DFT results

## WMoTe4 in P-6m2, no. 187
DFT (LDA) results
me*: 0.46 m0

## Cr3Si-type Mo3Pt, under biaxial strain of -1% in the (111) plane
DFT-PBE results
lattice parameter a: 5.001 Å
ρ: 12.83 g cm⁻³
avg. NN distance rNN: 2.573 Å
shortest Pt–X distance (X in the first shell): 2.791 Å
longest center-to-vertex distance in the Pt coordination polyhedron: 2.801 Å
perpendicular strain ε⊥ along the (111) normal: 1.480 %
expt.: unstrained Mo3Pt (Pm-3n): a = 4.987 Å

## Ba2HfPbO6 in P4/mmm, no. 123
DFT-PBEsol results
calculated energy gap: 0.46 eV

## WTiS2Se2 in P-6m2
PBE+D3(BJ) results
E_form: -0.93 eV atom⁻¹

## Bi2Te2Se, atomically thin sheet, -0.8% equibiaxial in-plane strain
PBEsol+D3(BJ) results
me*: 0.09 m0

## Mg2CdZnO4 in C2/m, no. 12, +2% (100) biaxial strain, out-of-plane dimension fixed
DFT-r2SCAN results
calculated minimum direct energy gap: 1.884 eV

## Pb2SnTiS6 in Amm2, at 2 GPa
PET-MAD-S 1.6 (machine-learned potential) results
volume per atom: 23.6 Å^3/atom

## IrPt3GeSi3 in Pm, no. 6
DFT-PBEsol results
volume per atom: 15.0 Å^3/atom

## Mg2InAl3O8 in Cm, -0.8% biaxial strain in the (100) plane
DFT-PBEsol results
longest center-to-vertex distance in the Al coordination polyhedron: 2.033 Å
perpendicular strain ε⊥ along the (100) normal: 0.626 %

## Ta3VC4 in C2/m, no. 12
PW91 results
DOS within ~0.2 eV of EF: 0.429 states/eV per atom

## Zr5AgSb3 in P6_3/mcm, no. 193, +1.6% uniaxial strain parallel to [11-20]
DFT-PBE results
DOS within ~0.4 eV of EF: 0.666 states/eV per atom
strain-induced change in total energy: 2.821 meV atom⁻¹
uniaxial stress (tension positive): 2.609 GPa

## α-gallium nitride, P = 6 GPa
PBE0@PBE results
calculated energy gap: 3.84 eV
expt.: GaN (wurtzite, P63mc) at ambient pressure: band gap 3.4 eV (optical)

## MnGa4 in Im-3m, no. 229
DFT-PBEsol results
lattice parameter a: 5.518 Å
ρ: 6.597 g cm⁻³
avg. NN distance rNN: 2.390 Å
shortest Mn–X distance (X in the first shell): 2.390 Å
longest center-to-vertex distance in the Mn coordination polyhedron: 2.390 Å
expt.: a = 5.596 Å (cubic PtHg4 type, 300 K, powder X-ray diffraction)

## SnSi3 in P-4m2, no. 115
PET-OMat-S (machine-learned potential) results
remark: without LO-TO splitting
maximum zone-center phonon frequency (no LO-TO splitting): 446 cm⁻¹

## orthorhombic chromium vanadate
SCAN results
remark: not the ground state; doubtful
me*: 1.09 m0

## chalcopyrite zinc silicon arsenide, under biaxial strain of -2% in the (100) plane
PBEsol+U results
calculated energy gap: 0.87 eV
expt.: unstrained ZnSiAs2 (chalcopyrite, I-42d): band gap 1.7 eV (300 K, direct)

## Cs3CuO in P6_3/mmc, no. 194, +1% strain along [1-100], no Poisson relaxation
DFT-PBEsol results
strain-induced change in total energy: -0.019 meV atom⁻¹

## NiAs-type chromium antimonide in P6_3/mmc, no. 194, -1% uniaxial strain parallel to [11-20]
WC results
DOS within ~0.2 eV of EF: 0.574 states/eV per atom
mean magnitude of the group velocity on the Fermi surface: 4.594 10⁵ m/s
degree of spin polarisation around EF: 31.34 %
highest spin moment of any atom: 2.821 μB
expt.: unstrained CrSb (hexagonal, P63/mmc): ordered moment 2.7 μB (for Cr, neutron diffraction)

## Sr2TiMnO6 in Fm-3m, +2.4% biaxial strain in the (001) plane
DFT (LDA) results
highest spin moment of any atom: 2.520 μB
strain-induced change in total energy: 15.06 meV atom⁻¹
average in-plane stress (tensile positive): 9.050 GPa

## SRO (SrRuO3) in I4/mcm, no. 140, under biaxial strain of +0.75% in the (001) plane
PET-OMat-S (machine-learned potential) results
strain-induced change in total energy: 1.051 meV atom⁻¹
average in-plane stress (tensile positive): 1.766 GPa

## Zr2Sn2S7Se in P3m1, no. 156, P = 1 GPa
r2SCAN+D3(BJ) results
relative volume change: -3.014 %

## InGa2N3 in P3m1, +4.5% shear strain between [11-20] and [0001]
DFT-PBEsol results
remark: doubtful: the gap is so narrow that the bands may be inverted
me*: 0.08 m0

## MoAsF in R3m, no. 160, +1.5% uniaxial strain parallel to [1-100]
PBE+D3(BJ) results
strain averaged over the two transverse directions: -0.402 %

## FePb2TaO6 in Fm-3m, no. 225
DFT-PBEsol results
remark: not the ground state
highest spin moment of any atom: 3.841 μB
expt.: FePb2TaO6 (alloy, R3m): ordered moment 3.08 μB (for Fe, 10 K, neutron powder diffraction)

## TiNiAl2 in I4/mmm, no. 139
MACE-MPA-0 (machine-learned potential) results
E_form: -0.34 eV atom⁻¹

## NiAgCu2In2 in P-6m2, no. 187, P = 4.5 GPa
rVV10 results
calculated energy gap: 0.00 eV

## WMoS2Se2 in Pm, no. 6, under biaxial strain of -3% in the (001) plane
GW (G₀W₀@PBE) results
remark: doubtful
calculated minimum direct energy gap: 1.609 eV
expt.: WMoS2Se2 (alloy, P63/mmc): optical gap 1.74 eV (nanostructure, UV-Vis absorbance)

## Sc5In2N7 in C2/m, no. 12, under biaxial strain of -0.75% in the (001) plane
DFT-r2SCAN results
lattice parameter a: 13.95 Å
unit-cell parameter b: 3.207 Å
c lattice constant: 7.874 Å
ρ: 5.603 g cm⁻³
avg. NN distance rNN: 2.240 Å
shortest N–X distance (X in the first shell): 2.223 Å

## Ba2FeHg2F10 in C2/m
DFT-r2SCAN results
highest spin moment of any atom: 3.840 μB

## Ga4SeS3 in P3m1, no. 156
revPBE+D3(BJ) results
remark: doubtful
me*: 0.53 m0

## HfZr2TiN4 in Pmm2, no. 25, +3% (001) biaxial strain, out-of-plane dimension fixed
DFT-r2SCAN results
DOS within ~0.2 eV of EF: 0.378 states/eV per atom
strain-induced change in total energy: 37.10 meV atom⁻¹
average in-plane stress (tensile positive): 16.73 GPa

## ZnMn3O7 in R-3
PBE+U results
highest spin moment of any atom: 3.180 μB